Simulation summary

HSE predicts that SnGaBaH (P3m1, #156) has an E_form of -0.6 eV atom⁻¹. HSE predicts that BeLi2P4O12 (I-4, #82) has an E_form of -2.4 eV atom⁻¹. r2SCAN+U gives VTiCs2F6 (P-3m1, #164) an E_form of -3.1 eV atom⁻¹. r2SCAN+U predicts that FeF2 (Pbcn) has an E_form of -2.5 eV atom⁻¹. In experiments on FeF2 (P42/mnm), the formation enthalpy is -705.8 kJ/mol (298.15 K). r²SCAN predicts that RbCsO (R3m, #160) has an E_form of -1.1 eV atom⁻¹. r²SCAN predicts that Nd4N2Se3 (C2/c, #15) has an E_form of -2.0 eV atom⁻¹. r²SCAN gives Mo2Cu2NaCl9 (P-6, #174) an E_form of -1.1 eV atom⁻¹. r²SCAN gives Co2VN3 (Cmc21) an E_form of -0.4 eV atom⁻¹. r²SCAN predicts that Ir2RuU (P4/mmm, #123) has an E_form of -0.6 eV atom⁻¹. r²SCAN gives Nb2SiTe4 (P21/c) an E_form of -0.6 eV atom⁻¹. r²SCAN gives HfTlCsF6 (P-3, #147) an E_form of -3.4 eV atom⁻¹. r²SCAN predicts that Ga2Ca (I4_1/amd, #141) has an E_form of -0.6 eV atom⁻¹. Experimentally, Ga2Ca (P63/mmc) has a formation enthalpy of -116 kJ/mol (give or take 0.05, at 298 K, by liquid-gallium solution calorimetry).